First-principles data

1. Pd(IO3)2 in Pbca: rev-vdW-DF2 E_f -0.4 eV/atom
2. alpha-CoI₂: DFT (PBEsol) E_f 0.0 eV/atom [measured: formation enthalpy = -88.7 kJ/mol (298 K)]
3. δ-YH2 in Fm-3m: MACE-MPA-0 (a learned potential that was trained on PBE), at its own relaxed structure and not DFT's E_f -0.7 eV/atom [measured: formation enthalpy = -225 kJ/mol]
4. zabuyelite (Li₂CO₃) in C2/c: MACE-MPA-0 (a learned potential that was trained on PBE), at its own relaxed structure and not DFT's E_f -1.9 eV/atom [measured: formation enthalpy = -1215.9 kJ/mol (298 K)]